* orthorhombic PbPa2F11 [Ibam, orthorhombic]: r2SCAN meta-GGA atomic volume 18.9 Å³ per atom
* orthorhombic Ba2LaAlS5 [Cmc21, orthorhombic]: r²SCAN+rVV10 atomic volume 27.2 Å³ per atom
* orthorhombic YAuZn2 [Cmcm, orthorhombic]: r2SCAN meta-GGA atomic volume 18.8 Å³ per atom
* rhombohedral KNa2HgF6 [R3, rhombohedral]: r2SCAN meta-GGA atomic volume 15.7 Å³ per atom
* monoclinic Li2CeAcSe4 [P2/m, monoclinic]: r²SCAN+rVV10 atomic volume 26.3 Å³ per atom
* trigonal V4Pt2CN [P-3m1, trigonal]: r2SCAN meta-GGA atomic volume 11.6 Å³ per atom
* hexagonal Hf3Pd2In3 [P-62m, hexagonal]: r2SCAN meta-GGA atomic volume 20.0 Å³ per atom
* orthorhombic CaZn2Ti2O7 [Imm2, orthorhombic]: r2SCAN meta-GGA atomic volume 11.8 Å³ per atom
* monoclinic Ti4Ta4W3 [C2/m, monoclinic]: r2SCAN meta-GGA atomic volume 17.0 Å³ per atom
* tetragonal NbPd9Zn2 [P4/mmm, tetragonal]: r2SCAN meta-GGA atomic volume 14.8 Å³ per atom
* monoclinic Mn2TaSe6 [C2/m, monoclinic]: r²SCAN+rVV10 atomic volume 21.9 Å³ per atom
* orthorhombic MgHF [Pmn21, orthorhombic]: r2SCAN meta-GGA atomic volume 10.5 Å³ per atom
* Sr2VMoO6 [Pmmm]: r²SCAN+U atomic volume 12.2 Å³ per atom
* Ga3Al [Cmmm]: r2SCAN meta-GGA atomic volume 17.1 Å³ per atom
* orthorhombic MnPd2Cu3 [Fddd, orthorhombic]: r2SCAN meta-GGA atomic volume 13.2 Å³ per atom
* monoclinic Rb3Ba2RhO6 [C2/m, monoclinic]: r2SCAN meta-GGA atomic volume 18.6 Å³ per atom
* tetragonal CoNiPd [I4mm, tetragonal]: r2SCAN meta-GGA atomic volume 12.2 Å³ per atom
* monoclinic Y3Si2S8At [C2/c, monoclinic]: r2SCAN meta-GGA atomic volume 22.8 Å³ per atom
* MgAuZn3 [P21/m]: r2SCAN meta-GGA atomic volume 16.6 Å³ per atom
* triclinic Li2PdP4O12 [P-1, triclinic]: r2SCAN meta-GGA atomic volume 12.2 Å³ per atom
* TiCoCuIn [F-43m]: r2SCAN meta-GGA atomic volume 14.6 Å³ per atom
* cubic KTl2GaF6 [Fm-3m, cubic]: r2SCAN meta-GGA atomic volume 16.9 Å³ per atom
* monoclinic C4H6O7Sr [P21, monoclinic]: r²SCAN+rVV10 atomic volume 9.8 Å³ per atom [experiment: volume = 10.15 Å³/atom (298 K, diffraction)]
* monoclinic C8H6O5Zn [C2/c, monoclinic]: r²SCAN+rVV10 atomic volume 9.9 Å³ per atom [experiment: volume = 10.34 Å³/atom (293 K, diffraction)]
* tetragonal SrRhPdSb2 [P4/nmm, tetragonal]: r2SCAN meta-GGA atomic volume 22.8 Å³ per atom
* Y3Ru2Ga [P4/mmm]: r2SCAN meta-GGA atomic volume 20.7 Å³ per atom
* orthorhombic RuCuP [Pmn21, orthorhombic]: r2SCAN meta-GGA atomic volume 14.0 Å³ per atom
* TaNbSe4 [P-6m2]: r²SCAN+rVV10 atomic volume 22.3 Å³ per atom
* RbAgGa2Cl8 [P-3]: r²SCAN+rVV10 atomic volume 26.4 Å³ per atom
* TiMnCoRh [F-43m]: r2SCAN meta-GGA atomic volume 13.6 Å³ per atom
* triclinic Y3NbO7 [P-1, triclinic]: r2SCAN meta-GGA atomic volume 13.3 Å³ per atom
* triclinic Bi2V3(PO4)6 [P1, triclinic]: r²SCAN+U atomic volume 13.1 Å³ per atom